PbGeSi4N8 (space group R3m) by PET-OMAD-S (machine-learned potential) => formation energy -0.43 eV per atom
hexagonal Na3Sb (space group P63/mmc), +2% uniaxial strain along [1-100] by vdW-DF-cx => energy relative to the unstrained cell 1.119 meV/atom, uniaxial stress, positive in tension 0.687 GPa
BaAl₂ZrO₆ (space group No. 155) by GGA-PBEsol => hole mass (harmonic mean over directions) 1.034 m_e
Li₂TaNbO₆ (space group No. 146), +3% isotropic strain within the (0001) plane by PET-OMAD-S (machine-learned potential) => volume 11.6 Å³ per atom
WMoS₄, two-dimensional (2D) nanosheet, in-plane εxx = εyy = -0.5% by GGA-PBE => electron affinity 4.05 eV
Ge₂ZrTiO₆ (space group No. 160) by GGA-PBEsol => volume 13.1 Å³ per atom
NiCu₃ (space group No. 187) by r²SCAN => density of states within about 0.2 eV of the Fermi level 0.476 states/eV per atom, mean Fermi velocity 5.853 10⁵ m/s
SnSiO4 (space group F222) by rigid-ion Morse (force field) => volume 18.2 Å³ per atom
hcp scandium by GGA-PBEsol (remark: without LO-TO splitting) => highest zone-center phonon frequency 235 cm⁻¹ [lab value: highest zone-centre phonon 230.5 cm⁻¹ (inelastic neutron scattering)]
MgGeN₂ (magnesium germanium nitride) (space group No. 156), lattice fixed to that of MgSiN₂ by SevenNet-l3i5 (machine-learned potential) => bulk modulus 192 GPa
Mn₅In₃B (space group No. 193) by GGA-PBE => net magnetic moment 1.61 μB per atom
ScBi₂AlO₆ (space group No. 146), +3% isotropic strain within the (0001) plane by GGA-PBEsol => mean electron effective mass 0.57 electron masses
TlI, sheet by r²SCAN => hole mass (harmonic mean over directions) 0.358 m_e
Mo (molybdenum) (space group No. 225) by LDA => volume 15.2 Å³ per atom [lab value: Mo (Im-3m): volume 15.59 Å³/atom (diffraction)]
Sr₂ZnReO₆ (space group No. 225) by WC => computed band gap 0.00 eV
In4AlP3Sb2 (space group R3m) by PET-OMat-S (machine-learned potential) (remark: without LO-TO splitting) => highest zone-center phonon frequency 321 cm⁻¹